## ilmenite NaBiO3
LDA results
formation energy: -1.41 eV per atom

## tetragonal Ba4Ga4SnSe12 (space group P-42_1c)
HSE06, corrected for spin-orbit coupling results
computed least direct gap: 2.28 eV
measured: band gap = 2.16 eV (tetragonal)

## NaTl-type LiIn
rVV10 results
formation energy: -0.24 eV per atom

## tetragonal K3NaSn3Se8 (space group P4/nbm)
PBE0 results
computed least direct gap: 3.16 eV

## chalcopyrite ZnSnP2 (space group I-42d)
PBEsol results
remark: the highest polar mode's
TO phonon at Γ: 350 cm⁻¹

## Cr3C2 (space group Pnma)
SCAN results
isotropic shear modulus: 171 GPa
isotropic Young's modulus: 416 GPa
isotropic Poisson's ratio: 0.215
elastic constant C11: 368 GPa
elastic constant C12: 148 GPa
elastic constant C13: 153 GPa
measured: shear modulus = 182 GPa (polycrystal, ultrasonic interferometry), Young's modulus = 400 GPa, Poisson's ratio = 0.22 (orthorhombic)

## corundum (Al2O3)
r²SCAN+rVV10 results
bulk modulus: 260 GPa
measured: bulk modulus = 254 GPa

## orthorhombic TmAu3 (space group Pmmn)
PBEsol results
volume: 18.6 Å³ per atom
measured: volume = 18.83 Å³/atom (diffraction)

## monoclinic KInSe2 (space group C2/c)
BLYP results
lattice constant a: 11.935 Å
lattice constant b: 11.981 Å
lattice constant c: 16.187 Å
cell angle β: 99.60 degrees

## trigonal TlAgSe2 (space group P-31m)
BEEF-vdW results
formation energy: 0.09 eV per atom

## calcite-type VBO3
HSE06 results
computed band gap: 2.81 eV

## NaCl-type SnTe, on the r2SCAN structure
r²SCANh results
computed band gap: 0.40 eV
measured: band gap = 0.18 eV (NaCl type, at L)

## Cu2CoSnS4 (space group I-42m)
vdW-DF3-opt2 results
formation energy: -0.36 eV per atom

## hexagonal ErSi2
OFR2 results
formation energy: -0.50 eV per atom

## CsTa3O6(SeO3)2 (space group P-3m1)
BEEF-vdW results
volume: 16.6 Å³ per atom
measured: volume = 15.47 Å³/atom (293 K, diffraction)

## monoclinic Na2Zn3(SeO3)4 (space group C2/c)
B3LYP results
formation energy: -1.28 eV per atom

## monoclinic BeAlSiO4(OH) (space group P2_1/c)
PBEsol results
volume: 8.7 Å³ per atom
measured: volume = 8.67 Å³/atom (diffraction)

## Na3VB6O13 (space group P212121)
r²SCAN+D3 results
formation energy: -2.56 eV per atom

## cubic SrF2
B3LYP results
TO phonon at Γ: 204 cm⁻¹
measured: zone-centre TO phonon = 219 cm⁻¹ (fluorite, 298 K)

## orthorhombic WTe2
PBE results
formation energy: -0.10 eV per atom
measured: formation enthalpy = -38 kJ/mol (single crystal, 298.15 K, fluorine combustion calorimetry)

## monoclinic Ca4GdO(BO3)3 (space group Cm)
HSE06 results
lattice constant a: 8.090 Å
lattice constant b: 16.032 Å
lattice constant c: 3.559 Å
cell angle β: 101.35 degrees
measured: a = 8.105, b = 16.032, c = 3.56 Å (295 K, powder XRD, on the paper's own axes)

## rock salt NaBr
r²SCAN0 results
Debye temperature: 227 K
measured: Debye temperature = 225 K (measured at about half the Debye temperature)

## half-Heusler DyNiSb, on the r2SCAN structure
CAM-B3LYP results
remark: 4f levels left out
computed band gap: 2.52 eV
measured: band gap = 0.13 eV (quoted experiment)

## orthorhombic BaMgF4 (space group Cmc2_1)
vdW-DF2 results
formation energy: -4.07 eV per atom

## 6H-B Ba3NiSb2O9
r²SCAN0 results
formation energy: -2.36 eV per atom

## ZnWO4 (space group P2/c)
rev-vdW-DF2 results
computed band gap: 2.85 eV

## trigonal MnI2 (space group P-3m1)
PBE+U results
magnetic moment: 1.67 μB per atom

## monoclinic Bi4O3(BO3)2 (space group P2_1/c)
HSEsol results
lattice constant a: 11.041 Å
lattice constant b: 6.563 Å
lattice constant c: 10.982 Å
cell angle β: 91.00 degrees

## LiH (space group Fm-3m)
optB88-vdW results
volume: 8.0 Å³ per atom
measured: volume = 8.45 Å³/atom (diffraction)

## LuIr2 (space group Fd-3m)
PBE0 results
lattice constant a: 7.459 Å
measured: a = 7.443 Å (diffraction)

## monoclinic CuCd(SeO3)2 (space group P2_1/c)
HSE06 results
remark: in its own antiferromagnetic order
magnetic moment: 0.00 μB per atom

## alpha-Sm
vdW-DF-cx results
lattice constant a: 3.581 Å
lattice constant c: 25.799 Å
measured: a = 3.629, c = 26.2 Å (rhombohedral)